DFT results

Crystal & Space group & System & experiment & Functional & Result \\
\hline
Fe$_{3}$CrO$_{6}$ & Cmc2$_{1}$ & transition: Curie & - & r²SCAN+U fit to orders & Curie-Weiss temperature from energy mapping -1078 K \\
NO2Br & Pnma & - & - & r²SCAN+rVV10 & calculated direct gap E$_{g}$^dir 2.55 eV \\
K2CuO3 & Immm & - & - & r2SCAN & E$_{f}$ -0.98 eV per atom \\
NbBe12 & I4/mmm & - & - & PBE & V/N 8.7 A^3/atom \\
TlBr & F$\bar{4}$3m & - & TlBr (Pm-3m): formation enthalpy = -173.2 kJ/mol (298.15 K) & r²SCAN+rVV10 & E$_{f}$ -0.73 eV per atom \\
Mg$_{7}$Si$_{2}$Te$_{3}$ & Imm2 & - & - & PBE & V/N 28.3 A^3/atom \\
GdNiAs & P6$_{3}$/mmc & - & - & r2SCAN & V/N 18.6 A^3/atom \\
ScZr$_{8}$In & P2$_{1}$/m & - & - & r2SCAN & incompressibility 91 GPa \\
rock-salt CsF & Fm$\bar{3}$m & - & volume = 27.11 Å³/atom (diffraction) & B3LYP & V/N 29.0 A^3/atom \\
CoGaCrO$_{4}$ & Imma & - & - & r2SCAN & net spin moment 0.00 μ_B/atom \\
β-LiFePO$_{4}$ & - & - & LiFePO4 (Pnma): density = 3.44 g/cm³ & PBE+U & volumetric mass density 3.56 g cm⁻³ \\
TaCo3 & P63/mmc & - & - & r2SCAN & modulus of rigidity 98 GPa; Young's modulus (Y) 261 GPa \\
Na$_{4}$O(O$_{2}$) & C2/m & - & - & PBE & V/N 14.1 A^3/atom \\
Li2AgF4 & I4/mmm & - & - & r2SCAN & V/N 11.7 A^3/atom \\
PbMnF$_{6}$ & R$\bar{3}$ & - & - & r²SCAN+U & net spin moment 0.00 μ_B/atom \\
RbMgTaO$_{4}$ & P2$_{1}$/m & - & - & HSE06 & E$_{f}$ -2.66 eV per atom \\
KNa$_{5}$Nb$_{2}$O$_{8}$ & P$\bar{4}$ & - & - & r2SCAN & E$_{f}$ -2.35 eV per atom \\
NbMoO4 & C2/m & - & - & r²SCAN+D4 & site magnetic moment (max.) 0.83 μ_B; μ$_{0M}$ 0.00 T; energy of the lowest non-ferromagnetic order relative to the ferromagnetic state -72 meV per magnetic atom \\
BaFeCu$_{2}$As$_{2}$ & Cmcm & - & - & r2SCAN & calculated bandgap 0.00 eV \\
V$_{2}$C & Pnma & - & V2C (β, hexagonal, P63/mmc): formation enthalpy = -0.5092 eV/atom (298 K) & r2SCAN & E$_{f}$ -0.57 eV per atom \\
La5Sn3I & P63/mcm & - & - & PBE & E$_{f}$ -0.87 eV per atom \\
LiSr$_{2}$AlO$_{4}$ & Cmc2$_{1}$ & - & - & r2SCAN & net spin moment 0.00 μ_B/atom \\
MnNi4Sb & F-43m & - & - & r2SCAN & V/N 12.8 A^3/atom \\
MgNi$_{2}$O$_{3}$ & I4/mmm & - & - & r2SCAN & volumetric mass density 5.72 g cm⁻³; cohesive energy (E$_{coh}$) 5.00 eV per atom \\